Compound, Space group, System, Theory, VBM depth below vacuum [eV], observed
(001)-oriented monoclinic La2CdSnO6 surface, "P2_1/c, monoclinic", 6.0 Å thick layer, GGA-PBEsol, 5.54, -
(010)-oriented orthorhombic Ge5Si surface, "Imm2, orthorhombic", "slab thickness 18.1 Å, H-passivated", r²SCAN, 4.41, -
β-GaSe, P63/mmc, "sheet, 4 layers", HSE06@PBE, 5.60, GaSe (P-6m2): ionisation energy 5.4 eV (ultraviolet photoemission in ultrahigh vacuum)
(11-20)-oriented trigonal InGaNAs surface, "P3m1, trigonal", 7.5 Å thick layer, GGA-PBEsol, 5.10, -